First-principles data

MgPd5Al2 (space group #139) / r²SCAN / ΔH_f: -0.80 eV/atom
titanite-type CaGe2O5 (space group #15), +2.4% biaxial strain in the (100) plane, other dimensions held / PBEsol / average electron effective mass: 0.32 mₑ
LaPtGaN (space group #129) / SCAN / density of states N(E) averaged over approximately E_F ± 0.2 eV: 0.295 states/eV per atom
Pb2B2SiO7 (space group #113) / SevenNet-0 (machine-learned potential) / average volume per atom: 11.9 Å³/atom
SrGeF6 (space group Fm-3m) / rev-vdW-DF2 / average electron effective mass: 0.64 mₑ
ZrPo (space group #194) / r²SCAN / ΔH_f: -0.36 eV/atom
Ag2CuIn (space group P3m1), at 8 GPa / WC (remark: doubtful) / density of states N(E) averaged over approximately E_F ± 0.2 eV: 0.252 states/eV per atom / average band velocity magnitude at E_F: 11.22 10⁵ m/s
Mn2Hf2CSi2 (space group #139) / PBEsol (remark: without LO-TO splitting) / highest optical phonon frequency at Γ: 698 cm-1
RuSn4 (space group P3121) / rev-vdW-DF2 (remark: doubtful: it includes the strain energy of another functional's geometry) / ΔH_f: -0.14 eV/atom
CZGeS (space group #40), -3% biaxial strain in the (001) plane / HSE06 / lattice parameter a: 7.352 Å / b-axis lattice constant: 7.336 Å
NiPd4In (space group #65) / PBEsol / lowest optical-branch frequency at the BZ center (negative for an imaginary mode): 125.5 cm-1
Mg5SnSe4Te2 (space group Pmm2) / LDA / density of states N(E) averaged over approximately E_F ± 0.4 eV: 0.213 states/eV per atom
InGaAl10N10As2 (space group P1) / rMS-RPBEl / computed band gap E_g: 0.00 eV
YCu (space group #63) / r²SCAN / average volume per atom: 21.5 Å³/atom
Hf2Co4MgZn (space group #38) / PBEsol / average volume per atom: 13.5 Å³/atom
L10 PtFe (space group #123) / MEAM (force field) (remark: not the ground state) / average volume per atom: 13.3 Å³/atom [expt.: volume = 13.70 Å³/atom (diffraction)]